Computed values

Calculations on Mg2GeO4 in Fd-3m (at 5 GPa) with r²SCAN yield an electron effective mass m* of 0.36 m_0. With r²SCAN, we obtain for YAlN2 in C2/m a directionally averaged hole effective mass (harmonic mean) of 0.420 m_0. Calculations on AlGaNSb in #156 with GGA-PBEsol (remark: doubtful: the cell is unstable against strain in DFT) yield an elastic stiffness coefficient c11 of 161.1 GPa, an elastic stiffness coefficient c12 of 84.17 GPa, an elastic stiffness coefficient c13 of 15.86 GPa, an elastic stiffness coefficient c33 of 79.18 GPa and an elastic stiffness coefficient c44 of -42.35 GPa. Calculations on Zn2GeO4 in #148 (-2% uniaxial strain along [0001]) with rigid-ion Morse (force field) yield an E_strain of 2.567 meV atom⁻¹ and a uniaxial normal stress (compression negative) of -3.131 GPa. With r²SCAN, we obtain for Pd2Ag6Ru in #71 (on the lattice of RuPd2Pt6) a mean nearest-neighbour distance of 2.736 Å and an average Ag-site bond length (12 nearest neighbors) of 2.772 Å. With r2SCAN+D3(BJ)-ATM, we obtain for C9H5F3MoO3 in P1 a V/N of 11.8 Å3/atom. Experiment gives it a volume of 12.06 Å³/atom (123 K, diffraction). With rev-vdW-DF2, we obtain for HfTi2Te6 in P-31c a V/N of 27.6 Å3/atom. With GGA-PBEsol, we obtain for Pt4Ca5 in #12 (+2.25% biaxial strain in the (001) plane, other dimensions held) a theoretical Eg of 0.00 eV.